Lattice constant c: theory against experiment

trirutile Cr2WO6 (P42/mnm): calculated: PBE+U 9.103 Å | lab: 8.853 Å (diffraction); 8.87 Å (diffraction)
LuBa2Cu3O6 (P4/mmm): calculated: DFT (r2SCAN) 11.93 Å | lab: 11.841 Å (diffraction)
LaCoIn5 (P4/mmm): calculated: DFT-PBEsol 7.556 Å; DFT (r2SCAN) 7.633 Å | lab: 7.615 Å (single crystal, single-crystal X-ray diffraction)
PdCd (P4/mmm): calculated: DFT-PBEsol 3.673 Å; DFT (r2SCAN) 3.685 Å | lab: 3.623 Å (296 K, powder XRD); 3.631 Å (diffraction)
CePt2Si2 (P4/nmm): calculated: DFT-PBEsol 9.755 Å; DFT-PBE 9.83 Å | lab: 9.8 Å (powder)
BaCa2MgSi2O8 (P-3): calculated: DFT (r2SCAN) 6.8 Å; hybrid DFT (HSE06) 6.804 Å | lab: 6.795 Å (diffraction)
CsLuS2 (P63/mmc): calculated: DFT-PBEsol 15.78 Å; DFT (r2SCAN) 16.05 Å | lab: 15.951 Å
BaMgSbF (P4/nmm): calculated: DFT (r2SCAN) 9.831 Å | lab: 9.818 Å (LaOAgS-type (1111) tetragonal, 293 K, powder XRD)
ScZn2 (P63/mmc): calculated: DFT (r2SCAN) 8.408 Å | lab: 8.477 Å (single crystal, single-crystal diffraction)
ZrTe2 (P-3m1): calculated: PBE+D3(BJ) 6.54 Å; DFT-PBEsol 6.584 Å | lab: 6.625 Å (X-ray diffraction); 6.63 Å (CdI2 type)
Na3PaF8 (I4/mmm): calculated: DFT-PBEsol 10.87 Å; DFT (r2SCAN) 10.82 Å | lab: 10.89 Å (tetragonal)
delafossite CuScO2 (R-3m): calculated: DFT (r2SCAN) 17.1 Å; DFT-PBE 17.2 Å; hybrid DFT (HSE06) 17.05 Å; DFT-PBEsol 16.98 Å | lab: 17.071 Å (3-layer polytype, powder X-ray diffraction); 17.089 Å (3-layer polytype, diffraction)